{"formula": "trirutile-type MgTa2O6", "case": "-3% uniaxial strain along [110]", "xc": "PET-OMat-S (machine-learned potential)", "atomic volume [Å^3/atom]": 11.5, "experiment": "unstrained MgTa2O6 (P42/mnm): volume = 11.38 Å³/atom (diffraction)"}
{"formula": "W6CoPtNi4", "sg": "Amm2, no. 38", "case": "-1.5% biaxial strain in the (100) plane", "xc": "OFR2", "atomic volume [Å^3/atom]": 13.1}
{"formula": "C7H6FN3O4S2", "sg": "P1, no. 1", "case": "-1.2% biaxial strain in the (001) plane", "xc": "HSE06+D3", "atomic volume [Å^3/atom]": 10.9}
{"formula": "AgAl4", "sg": "R-3m, no. 166", "case": "-3.6% uniaxial strain along [1-100]", "xc": "PET-OMat-S (machine-learned potential)", "atomic volume [Å^3/atom]": 16.5}